{"formula": "MgCuZn₃", "sg": "R3̄m", "xc": "r²SCAN", "volume [Å³/atom]": 14.8}
{"formula": "Ga₂ZrO₃", "sg": "Pc", "xc": "r²SCAN", "volume [Å³/atom]": 13.8}
{"formula": "Sr₂As₃O₉I", "sg": "P3̄", "xc": "r²SCAN+rVV10", "volume [Å³/atom]": 15.8}
{"formula": "Ba₃RuP₃", "sg": "P1̄", "xc": "r²SCAN", "volume [Å³/atom]": 28.6}
{"formula": "germania", "sg": "C2/m", "xc": "r²SCAN", "volume [Å³/atom]": 13.0, "observed": "GeO2 (P42/mnm): volume = 9.20 Å³/atom (diffraction)"}
{"formula": "Fe₂Ni₂Ir", "sg": "I4/mmm", "xc": "r²SCAN", "volume [Å³/atom]": 12.0}
{"formula": "VFe₂B₄", "sg": "Immm", "xc": "r²SCAN", "volume [Å³/atom]": 8.0}
{"formula": "BaIr₂Si₂", "sg": "I4/mmm", "xc": "r²SCAN", "volume [Å³/atom]": 20.5}
{"formula": "CsBiMoSe₅", "sg": "P1", "xc": "r²SCAN", "volume [Å³/atom]": 32.2}
{"formula": "NFO", "sg": "C2/m", "xc": "r²SCANh", "volume [Å³/atom]": 10.3}
{"formula": "Ni₂Al₃", "sg": "I4/mmm", "xc": "r²SCAN", "volume [Å³/atom]": 12.4}
{"formula": "Fe₂Si₂O₇", "sg": "C2/m", "xc": "r²SCAN+U", "volume [Å³/atom]": 10.7}
{"formula": "Ti₂Se₅", "sg": "P2₁/m", "xc": "r²SCAN+rVV10", "volume [Å³/atom]": 22.1}
{"formula": "Sr₂ZnGeS₅", "sg": "P2₁/c", "xc": "r²SCAN", "volume [Å³/atom]": 25.0}
{"formula": "NiAs-type cobalt monosulfide", "xc": "r²SCAN+rVV10", "volume [Å³/atom]": 12.9, "observed": "volume = 12.66 Å³/atom (diffraction)"}
{"formula": "Fr₂LiInCl₆", "sg": "Fm3̄m", "xc": "HSEsol", "volume [Å³/atom]": 27.3}
{"formula": "Sc₂WN₄", "sg": "P3̄m1", "xc": "r²SCAN", "volume [Å³/atom]": 13.2}
{"formula": "Cu₂Mn₃Se₄", "sg": "Pna2₁", "xc": "r²SCAN", "volume [Å³/atom]": 20.3}
{"formula": "Cu₄(SO₄)Te", "sg": "P1̄", "xc": "r²SCAN+rVV10", "volume [Å³/atom]": 13.5}
{"formula": "SiB₂CS₂", "sg": "P3m1", "xc": "r²SCAN+rVV10", "volume [Å³/atom]": 12.6}
{"formula": "Ba₃Nb₂Mo₂O₁₂", "sg": "Ama2", "xc": "PBEsol", "volume [Å³/atom]": 13.4}
{"formula": "HfZnP", "sg": "P3m1", "xc": "r²SCAN+rVV10", "volume [Å³/atom]": 17.4}
{"formula": "Sn₆Ge", "sg": "R3̄", "xc": "r²SCAN", "volume [Å³/atom]": 33.4}
{"formula": "Ta₂PtSn₃", "sg": "P4/mmm", "xc": "r²SCAN", "volume [Å³/atom]": 21.8}
{"formula": "La3ScGe3", "sg": "P21/c", "xc": "r²SCAN", "volume [Å³/atom]": 27.7}
{"formula": "Ga2HfO5", "sg": "Cmc21", "xc": "r²SCAN", "volume [Å³/atom]": 11.9}
{"formula": "Na₄WSe₄S", "sg": "P3", "xc": "r²SCAN", "volume [Å³/atom]": 26.6}
{"formula": "La2SbO5", "sg": "P-1", "xc": "r²SCAN+rVV10", "volume [Å³/atom]": 15.6}
{"formula": "Cu₂IrO₅", "sg": "C2/c", "xc": "r²SCAN", "volume [Å³/atom]": 9.9}
{"formula": "Bi2SbTe5", "sg": "R-3m", "xc": "r²SCAN+rVV10", "volume [Å³/atom]": 33.6}
{"formula": "ZnB₄Sb₃", "sg": "P1̄", "xc": "r²SCAN+rVV10", "volume [Å³/atom]": 17.9}
{"formula": "CeCoPN", "sg": "P4/nmm", "xc": "r²SCAN+rVV10", "volume [Å³/atom]": 15.1}